According to BEEF-vdW, C23H11F5Te2S2 [P-1, No. 2] has a computed Eg (direct) of 1.633 eV. At the G0W0+BSE level, Cs2MoF5 [P4/mmm, No. 123] shows a binding energy E_bind of the lowest momentum-direct exciton of 4.169 eV and a first bright exciton energy EX of 3.771 eV. At the DFT (PBEsol) level, Ag3AsO3 [R3c, No. 161] shows an enthalpy of formation of -0.52 eV/atom. According to DFT-LDA, Cr2Rh3 [I4/mmm] (+6.75% shear strain between [110] and [001]) has a DOS within ~0.2 eV of EF of 1.028 states/eV per atom. According to AM05, inverse perovskite Sc3InN (+1.5% uniaxial strain along [001], other dimensions held) has a DOS within ~0.2 eV of EF of 0.498 states/eV per atom. According to HSE06 hybrid DFT, LiZrPtIn [P4/nmm, No. 129] has a computed energy band gap of 0.00 eV. At the WC level, BaAl2SnO6 [P4/mmm, No. 123] shows a DOS within ~0.2 eV of EF of 0.224 states/eV per atom. At the r2SCAN0 level, selenium dioxide [Cc, No. 9] shows a computed Eg (direct) of 5.779 eV. According to PET-OMat-S (machine-learned potential), NbCu2Al [P63/mmc, No. 194] has a frequency of the lowest Γ-point optical mode (negative values denote imaginary frequencies) of 102.8 cm^-1. According to r2SCAN meta-GGA, TiTa2W6 [P-31m] has a DOS within ~0.2 eV of EF of 0.661 states/eV per atom. According to MACE-MPA-0 (machine-learned potential), Ca4AgGeN2 [Amm2] has a frequency of the lowest Γ-point optical mode (negative values denote imaginary frequencies) of 66.90 cm^-1. According to HSE03, Hf4GaO8 [F-43m, No. 216] (-0.5% biaxial strain in the (001) plane) has a DOS within ~0.4 eV of EF of 0.213 states/eV per atom, an elastic strain energy of 0.293 meV per atom and an average of the two in-plane principal stresses (tension taken as positive) of -0.587 GPa. According to r2SCAN meta-GGA, YOF [P63/mmc] has an enthalpy of formation of -4.01 eV/atom. As measured, YOF (R-3m) has a formation enthalpy of -1235 kJ/mol, or -4.266 eV/atom (powder, 298 K, oxide melt drop solution calorimetry). At the PET-OMat-S (machine-learned potential) level, KYO2 [P63/mmc, No. 194] (at 10 GPa) shows a B0 of 123 GPa. According to HSE06 hybrid DFT, Sr2CaBi2 [Cmc21, No. 36] (+3% biaxial strain in the (001) plane, other dimensions held) has a computed Eg (direct) of 0.466 eV. According to DFT (PBEsol), Ca2Ru3O8 [C2/m, No. 12] has a frequency of the lowest Γ-point optical mode (negative values denote imaginary frequencies) of 118.7 cm^-1. According to PBEsol+DMFT, HfZr2NbO8 [I4/mmm, No. 139] has a largest paramagnetic-state d-shell local moment at long times of 0.934 μB and a max. d-shell μ_inst of 1.482 μB. At the r2SCAN+rVV10 level, Mn5Mo2 [I4/mmm] (remark: doubtful) shows a magnetic moment per atom of 2.12 μB per atom. According to r2SCAN meta-GGA, Mg2Ni [I4/mcm, No. 140] has a crystallographic density Dx of 3.553 g/cm³, an average nearest-neighbor distance of 2.628 Å, an a-axis length of 6.161 Å, a c-axis lattice parameter of 5.285 Å and a minimum Ni–neighbor distance d_min of 2.628 Å. In experiments on Mg2Ni (Mg2Ni type, P6222), the density is 3.46 g/cm³. According to SevenNet-l3i5 (machine-learned potential), WMoRuCo [Pmm2] (remark: without LO-TO splitting) has a highest optical phonon frequency at Γ of 216 cm^-1. According to PET-OMat-S (machine-learned potential), Ba2AgCu4Sb3 [P-4m2, No. 115] has an enthalpy of formation of -0.41 eV/atom. At the HSE06 hybrid DFT level, NiAs-type barium oxide [P63/mmc, No. 194] shows an elastic tensor component C33 of 173.6 GPa, an elastic tensor component C44 of 22.05 GPa, a polycrystalline Poisson's ratio ν (Hill average) of 0.321, a longitudinal wave speed cL in a polycrystal of 4.244 km s⁻¹, a S-wave velocity of the polycrystalline material of 2.181 km s⁻¹ and a Debye temperature derived from elastic moduli of 266.1 K. Measurements on BaO (rock salt, Fm-3m) find a Poisson's ratio of 0.282 (280 K, adiabatic, Hill average of single-crystal constants, ultrasonic pulse), a longitudinal speed of sound of 4.528 km/s (296 K, adiabatic, Hill average of single-crystal constants, ultrasonic pulse), a transverse speed of sound of 2.473 km/s (280 K, adiabatic, Hill average of single-crystal constants, ultrasonic pulse) and a Debye temperature of 370 K (calorimetric, from very high temperature heat capacity). At the v2-sregTM level, WAlO4 [C2/m] (+2.4% biaxial strain in the (001) plane) (remark: doubtful) shows an electron band mass of 2.19 mₑ. At the HSEsol level, Fe6Co [R-3m, No. 166] (at 4.5 GPa) shows a magnetic moment per atom of 2.61 μB per atom. At the r2SCAN meta-GGA level, SnSe2 [C2/c] shows a computed energy band gap of 0.47 eV. When SnSe2 (P-3m1) is measured, the band gap is 1.2 eV (300 K, optical absorption). At the DFT (PBEsol) level, In4SeS [R-3m, No. 166] shows a volume per atom of 25.4 Å³ per atom. At the LDA (VWN) level, Sn2SeTe [P4/mmm] shows a computed energy band gap of 0.00 eV. According to DFT (PBEsol), Li2ScGaSe2Te2 [P1, No. 1] has a crystallographic density Dx of 4.256 g/cm³, an average nearest-neighbor distance of 2.515 Å, an a-axis length of 6.990 Å, a cell parameter along the b axis of 6.992 Å, a c-axis lattice parameter of 8.822 Å and a mean distance d_avg of the 4 nearest atoms from the Sc site of 2.719 Å. At the PET-OMat-S (machine-learned potential) level, Mg2Cd2ZnTe5 [Imm2] (remark: without LO-TO splitting) shows a highest optical phonon frequency at Γ of 276 cm^-1. At the MACE-MPA-0 (machine-learned potential) level, HfZrNiCo [F-43m, No. 216] (remark: without LO-TO splitting) shows a highest optical phonon frequency at Γ of 156 cm^-1. At the DFT (PBEsol) level, V6WPd [I4/mmm] shows a B0 of 223 GPa. According to HSE06+D3(BJ), C7H13Cl2N [P212121, No. 19] (remark: without LO-TO splitting) has a highest optical phonon frequency at Γ of 3168 cm^-1.